crystal	symmetry	case	experiment	method	remark	calculated band gap [eV]
Al4PAs3	Amm2	+2.25% biaxial strain in the (001) plane	-	GW (G0W0@PBEsol)	-	1.7
GaCr3B4	Pmmm	+3.6% biaxial strain in the (001) plane	-	DFT (LDA)	-	0.0
Mg4Se3S	Pm-3m	-	-	GLLB-SC	-	4.1
BaCsI3	Pnma	-	-	AM05	-	3.8
MoWTa2Se8	Pmm2	+1.2% biaxial strain in the (010) plane	-	PBE+D3(BJ)	-	0.0
Fe2O3	R-3c	-3% biaxial strain in the (0001) plane, other dimensions held	unstrained Fe2O3 (α, corundum type, R-3c): band gap = 2.1 eV	DFT (r2SCAN)	-	0.0
cubic double perovskite MoZnSr2O6	-	-3% biaxial strain in the (110) plane	unstrained MoZnSr2O6 (I4/m): band gap = 2.7 eV (powder, diffuse reflectance)	DFT (PBE)	-	1.9
KCsBr2	P-3m1	-0.75% biaxial strain in the (0001) plane	-	HSE06+D3(BJ)	-	5.5
GeSiO4	I-4	-1% uniaxial strain along [100]	-	PBE0@PBE	-	7.3
MgZnO2	Pmn21	+1% biaxial strain in the (001) plane	Mg0.5Zn0.5O (alloy): band gap = 4.5 eV (film, metastable solid solution)	HSE06@PBE	-	3.5
LiNaB2H8	Amm2	-	-	DFT (PBE)	-	6.6
Al4Te2SeS	P3m1	at 2 GPa	-	r2SCAN+D4	-	1.1
K6SbPTe8	Amm2	-	-	hybrid DFT (HSE06)	-	1.1
TaLuO4	Cmmm	-	-	hybrid DFT (HSE06)	-	4.3
PtNi3Ge4	Pmc21	+3% uniaxial strain along [100]	-	WC	-	0.0
Ni4CoSi10	Immm	-1% biaxial strain in the (100) plane	-	DFT (r2SCAN)	-	0.0
BaAl2ZrO6	R32	-	-	DFT (PBE)	-	3.0
AsSbSTe2	-	two-dimensional crystal, +1.5% biaxial strain in its plane	-	DFT (PBEsol)	doubtful: the k-points may have missed a band edge, or a crossing of bands	0.8
Mg2GeZnO4	R3m	-	-	HSE03	-	2.4
SiC2	P-3m1	-0.5% biaxial strain in the (0001) plane	-	PBEsol0	-	1.4
GaSe	P-6m2	-	band gap = 2.0 eV (300 K)	GW (G0W0@PBE)	-	1.7
rock-salt NaF	Fm-3m	+2% biaxial strain in the (001) plane	unstrained NaF (NaCl structure, Fm-3m): band gap = 11.6 eV	GW (G0W0@PBE)	-	10.7
ZrGeSi2O8	C2/m	-	-	GW (G0W0@PBE)	-	5.0
Pt2GeSi	Pmn2_1	-0.75% uniaxial strain along [010]	-	DFT (PBEsol)	-	0.0
SrLaGaO4	I4mm	+2% uniaxial strain along [110], other dimensions held	-	PBE0@PBE	-	6.0
TiO2	P42/mnm	on the lattice of SnO2	unstrained TiO2 (rutile, P42/mnm): band gap = 3.03 eV	hybrid DFT (HSE06)	-	2.9
TaHfSi	Amm2	+3% uniaxial strain along [010]	-	DFT (PBE)	-	0.0
SnC	P6_3mc	started as P63mc (form 2)	-	HSE06+D3(BJ)	-	1.5
TiAsCl	P3m1	-	-	PBEsol0	-	1.8
AlNb6SiC4	P-6m2	-	-	DFT (r2SCAN)	-	0.0
InCuBr4	C2/m	at 0.5 GPa	-	PBE+D3	-	0.2
AlIn2As3	P3m1	-3.6% uniaxial strain along [11-20], other dimensions held	-	r2SCAN+D4	-	0.7